Computed values

GdPdBi in F-43m
functional: DFT (PBEsol)
volume: 24.7 Å³ per atom

full-Heusler Rh₂MnGe
functional: vdW-DF-cx
volume: 13.4 Å³ per atom

CsCl-type cesium auride in Pm3̄m
functional: DFT (PBEsol)
volume: 36.0 Å³ per atom
experiment: volume = 38.60 Å³/atom (293 K, diffraction)

monazite neodymium orthophosphate
functional: BEEF-vdW
volume: 12.7 Å³ per atom
experiment: volume = 12.14 Å³/atom (diffraction)

gadolinium calcium oxyborate in Cm
functional: r²SCANh
volume: 12.5 Å³ per atom
experiment: volume = 12.49 Å³/atom (diffraction)

Cs₂HgSe₂ in Pbam
functional: vdW-DF-cx
volume: 39.8 Å³ per atom
experiment: volume = 39.83 Å³/atom (100 K, diffraction)

lutetium manganite in P6₃cm
functional: optB86b-vdW
volume: 11.9 Å³ per atom
experiment: volume = 11.98 Å³/atom (diffraction)

rhodium sesquioxide in R3̄c
functional: PBE+D3
volume: 10.7 Å³ per atom

monoclinic strontium aluminate
functional: HSE06+D3
volume: 13.3 Å³ per atom
experiment: volume = 13.71 Å³/atom (diffraction)

spinel CuRh2S4 in Fd-3m
functional: optB86b-vdW
volume: 16.9 Å³ per atom
experiment: volume = 16.76 Å³/atom (diffraction)

Th₇Rh₃ in P6₃mc
functional: r²SCAN+D4
volume: 26.9 Å³ per atom
experiment: volume = 27.40 Å³/atom (diffraction)

ScCu₂ in I4/mmm
functional: HSE06+D3
volume: 14.2 Å³ per atom

dicobalt silicide in Pnma
functional: DFT-LDA
volume: 10.0 Å³ per atom
experiment: volume = 10.89 Å³/atom (diffraction)

aragonite calcium carbonate in Pnma
functional: DFT (PBEsol)
volume: 11.1 Å³ per atom
experiment: volume = 11.35 Å³/atom (diffraction)

yttrium tetraboride in P4/mbm
functional: DFT (PBEsol)
volume: 9.9 Å³ per atom
experiment: volume = 10.16 Å³/atom (diffraction)

gallium(III) chloride in C2/m
functional: r²SCAN-L
volume: 29.7 Å³ per atom
experiment: volume = 29.31 Å³/atom (diffraction)

Li₂In₂GeSe₆ in Cc
functional: revPBE
volume: 28.6 Å³ per atom
experiment: volume = 25.68 Å³/atom (296 K, diffraction)

AlB2-type niobium diboride in P6/mmm
functional: r²SCANh
volume: 9.2 Å³ per atom

rhombohedral trinickel disulfide
functional: AM05
volume: 12.8 Å³ per atom
experiment: volume = 13.50 Å³/atom (diffraction)

vacancy-ordered double perovskite cesium tin(IV) bromide
functional: rVV10
volume: 35.2 Å³ per atom

C40 NbSi2 in P6222
functional: HSEsol
volume: 14.2 Å³ per atom
experiment: volume = 14.60 Å³/atom (diffraction)

Fe₃Al₂Si₄ in Cmcm
functional: OFR2
volume: 12.2 Å³ per atom
experiment: volume = 12.81 Å³/atom (293 K, diffraction)

alpha-dysprosium(III) sulfide
functional: DFT (PBEsol)
volume: 20.6 Å³ per atom
experiment: volume = 21.38 Å³/atom (diffraction)

Ca₅(BO₃)₃F in Cm
functional: revTPSS
volume: 12.7 Å³ per atom
experiment: volume = 12.59 Å³/atom (diffraction)

enargite-type copper thiophosphate
functional: DFT (PBEsol)
volume: 16.7 Å³ per atom
experiment: volume = 17.52 Å³/atom (diffraction)

BaHgSe₂ in Pmc2₁
functional: DFT (PBE)
volume: 32.4 Å³ per atom
experiment: volume = 30.76 Å³/atom (153 K, diffraction)

manganese germanium diphosphide in I4̄2d
functional: SCAN
volume: 20.4 Å³ per atom

lead tetraborate in Pmn2₁
functional: r²SCAN+rVV10
volume: 8.5 Å³ per atom
experiment: volume = 8.58 Å³/atom (293 K, diffraction)

rock-salt hafnium mononitride
functional: HSE06 hybrid DFT
volume: 11.5 Å³ per atom
experiment: volume = 11.53 Å³/atom (diffraction)

2H-tin(IV) sulfide, structure from r2SCAN with the rVV10 vdW correction
functional: AFQMC
remark: in a supercell of 9 atoms, carried to the infinite crystal by the RPA
volume: 22.7 Å³ per atom

AlB2-type MgB2 in P6/mmm
functional: r2SCAN meta-GGA
volume: 9.5 Å³ per atom
experiment: volume = 9.68 Å³/atom (diffraction)

red bronze KMo₃O₉
functional: DFT (PBEsol)
volume: 13.9 Å³ per atom
experiment: volume = 13.59 Å³/atom (diffraction)